Calculations on CuAuZnGeS₄ in I4̄, no. 82 with OFR2 yield a volume of 19.6 Å³/atom.

With hybrid DFT (HSE06), we obtain for Ti₄SnC₂Se in P6̄m2, no. 187 a volume of 13.9 Å³/atom.

With DFT (PBEsol), we obtain for Sr4SSe3 in R-3m a volume of 28.9 Å³/atom.

With DFT (PBEsol), we obtain for InAl₂BP₄ in Amm2, no. 38 a volume of 19.2 Å³/atom.

With HSE12, we obtain for TaNb₂WO₆ in R3, no. 146 a volume of 11.1 Å³/atom.

With DFT (r2SCAN), we obtain for gallium sesquioxide in Pnma, no. 62 a volume of 11.6 Å³/atom. In the lab, Ga2O3 (C2/m) shows a volume of 10.44 Å³/atom (273 K, diffraction).

Calculations on Ti₆Nb₄CoPd in I4/mmm, no. 139 (ε_biax = +0.5% in the (110) plane) with DFT (r2SCAN) yield a volume of 16.4 Å³/atom.

Calculations on Na₂SrPbCl₆ in R3, no. 146 with r2SCAN+SOC yield a volume of 28.6 Å³/atom.

With DFT (LDA), we obtain for ordered InAs₀.₄Sb₀.₆ in I4̄m2, no. 119 a volume of 31.2 Å³/atom.

With SevenNet-0 (machine-learned potential), we obtain for Ti₂VSi₂ in P4/mbm, no. 127 a volume of 14.6 Å³/atom.

Calculations on Ta₂PdSi₂ in Immm, no. 71 with hybrid DFT (HSE06) yield a volume of 15.0 Å³/atom.

Calculations on ordered Si₀.₄₃₇₅Ge₀.₅₆₂₅ in P3m1, no. 156 (+2.4% strain applied along the [0001] axis) with DFT (PBEsol) yield a volume of 21.8 Å³/atom.

With DFT (PBEsol), we obtain for MgHgZn₂S₄ in I4̄2m, no. 121 a volume of 21.4 Å³/atom.

With rVV10, we obtain for PbGe2Br6 in C2/m a volume of 32.1 Å³/atom.

Calculations on Tl₂MgSiS₄ in I4̄2m, no. 121 with DFT (PBEsol) yield a volume of 23.1 Å³/atom.

Calculations on BaSbAsO₆ in P312, no. 149 (P = 4 GPa) with DFT (PBEsol) yield a volume of 14.2 Å³/atom.